Calculations on Mo<sub>2</sub>N (I4<sub>1</sub>/amd) with r2SCAN meta-GGA yield a bulk modulus B of 319 GPa. In experiments on Mo2N (phase not stated), the bulk modulus is 301 GPa.
With r²SCAN+rVV10, we obtain for Sn(OH)Br (C2/m) an E<sub>form</sub> of -1.1 eV per atom.
Calculations on Ti<sub>4</sub>O<sub>7</sub> (P-1) with r2SCAN meta-GGA yield a volume of 11 A^3/atom. In the lab, Ti4O7 (P-1) shows a volume of 10.57 Å³/atom (diffraction).
With HSE06 hybrid DFT, we obtain for Ag2ZnIn2S5 (Cm) a calculated bandgap energy of 1.3 eV.
Calculations on PdNaF<sub>3</sub> (Pnma) with HSE06 hybrid DFT yield a volume of 13 A^3/atom.
With HSE06 hybrid DFT, we obtain for CdMg<sub>4</sub>Se<sub>5</sub> (R3m) a calculated direct band gap of 2.69 eV and a calculated E<sub>g</sub> (with SOC) of 2.56 eV.
With r2SCAN meta-GGA, we obtain for scheelite-type YAsO4 (I41/a) a calculated density of 5.41 g/cc, a ΔE vs. competing phases of 7 meV per atom and a cohesive energy (E<sub>coh</sub>) of 5.67 eV per atom. Experimentally, YAsO4 (chernovite, I41/amd) has a density of 4.866 g/cm³ (single crystal, calculated from X-ray cell).
Calculations on SnCoLa<sub>4</sub> (C2/m) with r2SCAN meta-GGA yield an E<sub>form</sub> of -0.4 eV per atom.
Calculations on a Cd<sub>4</sub>OS<sub>3</sub>(110) slab (Pmn2<sub>1</sub>) with r2SCAN meta-GGA yield a valence band maximum below the vacuum level of 6.5 eV.
Calculations on In<sub>2</sub>BaAs<sub>2</sub> (P2/m) with strained cells' levels (r²SCAN, without spin-orbit coupling) yield a deformation potential Ξ of the conduction band of 3.2 eV.
Calculations on an InIr<sub>2</sub>Sr<sub>2</sub>(111) slab (C2/c) with r2SCAN meta-GGA yield an E<sub>vac</sub> − E<sub>F</sub> of 2.5 eV.
Calculations on CdGe<sub>2</sub>O<sub>5</sub> (P-1) with r2SCAN meta-GGA yield a high-frequency dielectric constant of 3.90, a lowest optical phonon frequency at Γ of 68 cm^-1, a highest zone-centre phonon wavenumber with the longitudinal-optical (LO) correction of 860 cm^-1, a lowest polar phonon frequency of 83 cm^-1 and a birefringence in the static limit of 0.543.
Calculations on Al<sub>2</sub>ZnO<sub>4</sub> spinel with r²SCAN0 yield a calculated direct band gap of 7.33 eV, a calculated density of 4.70 g/cc and a ΔE vs. competing phases of -70 meV per atom. When it is measured, the density is 4.607 g/cm³ (spinel, calculated from cell).
With r2SCAN meta-GGA, we obtain for Ru<sub>2</sub>SiB<sub>2</sub> (Cmmm) an E<sub>form</sub> of -0.1 eV per atom.
Calculations on CuN<sub>3</sub> (I4<sub>1</sub>/amd) with r²SCAN+rVV10 yield a calculated bandgap energy of 1.1 eV. Experimentally, CuN3 (I41/a) has a band gap of 4.17 eV.
Calculations on CdAg<sub>2</sub>GeSe<sub>4</sub> (I-4) (temperature: 600, bands: hse06, carriers: electrons, doping: 19) with strained cells' stresses (r²SCAN) yield a longitudinal modulus C<sub>L</sub> as entered in AMSET of 68 GPa.
With HSE06+D3, we obtain for ZnCa<sub>2</sub>AsN (P2<sub>1</sub>/m) a calculated bandgap energy of 1.4 eV.
With r²SCAN+rVV10, we obtain for Bi<sub>3</sub>SbTe<sub>6</sub> (R-3m) a max. principal κ<sub>L</sub> (300 K, BTE, r2SCAN) of 1.57 W/(m·K).
With r²SCAN+rVV10, we obtain for a MnP-type PdGe(101) slab a surface energy per unit area of 1.5 J/m².
With HSE06 hybrid DFT, we obtain for ThHf2N4 (Pnma) a net spin moment of 0.0 Bohr magnetons per atom.
Calculations on Ba<sub>2</sub>SiTe<sub>4</sub> (P2<sub>1</sub>/m) with HSE06, of the electrons alone, at long wavelengths yield a n<sub>max</sub> − n<sub>min</sub> of 0.074 and a refractive index of 2.462.
Calculations on AlTi<sub>2</sub>B<sub>2</sub> (Cmmm) with r2SCAN meta-GGA yield a calculated density of 4.23 g/cc, a ΔE vs. competing phases of 24 meV per atom, a cohesive energy (E<sub>coh</sub>) of 5.89 eV per atom and a density of states at the Fermi energy of 0.33 per eV per atom.
Calculations on alpha-Li<sub>4</sub>ZnP<sub>2</sub>O<sub>8</sub> with r²SCAN+U yield a shear modulus G of 37 GPa and a Young's modulus (Y) of 93 GPa.
With r²SCAN with the coupling to phonons, we obtain for HgPd<sub>6</sub>Te<sub>2</sub> (I-4m2) a linear specific heat coefficient at the r2SCAN level of 19.17 mJ/(mol K²).